Calculated properties

PBEsol run on rhombohedral FeBiO3, -1.5% biaxial strain in the (0001) plane (remark: doubtful) finished: conduction-band effective mass = 6.05 m_0
PBE run on ordered Sn0.25Ge0.25Si0.5O2 (space group C2), -1.5% biaxial strain in the (001) plane finished: average volume per atom = 15.9 A^3/atom
PBEsol run on PbCdSi2O7 (space group C2) finished: ρ = 5.830 g cm⁻³, mean nearest-neighbor separation = 1.736 Å, unit-cell parameter a = 6.845 Å, unit-cell parameter b = 8.766 Å, c-axis length = 4.739 Å, conventional-cell β = 102.3 degrees
PBE+rVV10L run on Co8Nb3Ti (space group P-4m2), -1.5% biaxial strain in the (001) plane finished: DOS near E_F (about ±0.4 eV) = 1.530 states/eV per atom, spin polarisation in the vicinity of the Fermi level = -7.98 %, largest local magnetic moment (spin contribution) = 0.316 μB
PBEsol run on Ga2Er (space group P6/mmm) finished: unit-cell parameter a = 4.369 Å, c-axis length = 3.527 Å, ρ = 8.734 g cm⁻³, mean nearest-neighbor separation = 2.708 Å, shortest Ga–neighbor distance in the first coordination shell = 2.523 Å, distance from gallium to the furthest atom in its first coordination sphere = 2.523 Å [measured: a = 4.23, c = 4 Å (diffraction)]
revTPSS run on WSe3 (space group P-1) finished: average volume per atom = 22.8 A^3/atom
PBE run on Al2In2BN5 (space group R3m), at 6 GPa finished: calculated lowest direct bandgap = 0.407 eV
r2SCAN run on AlSrSiH (space group P3m1) finished: C33 = 72.11 GPa, C44 = 42.78 GPa, Poisson's ratio (Hill) = 0.186, isotropic aggregate V_P = 6.091 km s⁻¹, transverse wave speed c_T in a polycrystalline solid = 3.783 km s⁻¹, θ_D from the mean sound velocity = 464.2 K
r2SCAN run on BiGaO4 (space group P3_121) (remark: doubtful: it includes the strain energy of another functional's geometry) finished: E_form = -1.13 eV per atom
PET-MAD-S 1.6 (machine-learned potential) run on CoVB2 (space group I-4m2), at 5 GPa finished: average volume per atom = 8.1 A^3/atom
PBE+U run on Fe6Ca2SrO12 (space group P-6) finished: largest local magnetic moment (spin contribution) = 4.260 μB
PBE run on PbCdS2 (space group R3m) finished: ρ = 5.174 g cm⁻³, mean nearest-neighbor separation = 2.645 Å, unit-cell parameter a = 4.259 Å, c-axis length = 23.52 Å, average of the 4 shortest interatomic distances from the Pb site = 2.872 Å
MACE-MPA-0 (machine-learned potential) run on AlMg (space group P-6m2) finished: average volume per atom = 19.7 A^3/atom
PBE run on NbN (space group P6_3mc) finished: DOS near E_F (about ±0.2 eV) = 0.300 states/eV per atom, mean carrier speed at the Fermi energy = 3.245 10⁵ m/s
LDA run on CaCl2 (space group R-3m), on the lattice of CdCl2 finished: conduction-band effective mass = 0.77 m_0
PET-MAD-S 1.6 (machine-learned potential) run on C49 TiGe2 finished: energy relative to the Fddd phase = -3.16 meV/atom
PBE run on Al5InGa2Sb2As6 (space group Pm), +1% uniaxial strain along [010] finished: harmonic average of the effective mass of holes over crystal directions = 0.300 m_0
PBE run on Zr2HfO6 (space group P-3m1), at 10 GPa finished: calculated energy gap = 3.49 eV
PBE+SOC run on SnPbK2Cl6 (space group P4/mmm) finished: harmonic average of the effective mass of holes over crystal directions = 0.119 m_0
PBE run on NbCuNa2O4 (space group P-6m2), at 1.5 GPa finished: calculated energy gap = 0.00 eV
PBE run on Co2MoVP4 (space group P-6m2), -1.5% uniaxial strain along [0001] finished: average volume per atom = 13.0 A^3/atom
PBE+D3(BJ) run on VScS2Se2 (space group P3m1) finished: ρ = 4.407 g cm⁻³, mean nearest-neighbor separation = 2.487 Å, unit-cell parameter a = 3.329 Å, c-axis length = 12.48 Å, average of the 6 shortest interatomic distances from the Sc site = 2.622 Å
PBE run on PbTiBa2O6 (space group P4/mmm), at 5 GPa finished: unit-cell parameter a = 4.144 Å, c-axis length = 8.234 Å, ρ = 7.348 g cm⁻³, mean nearest-neighbor separation = 2.177 Å, shortest Ti–neighbor distance in the first coordination shell = 1.910 Å, distance from titanium to the furthest atom in its first coordination sphere = 2.072 Å
PBE run on LiVC2O6 (space group R32) finished: E_form = -1.67 eV per atom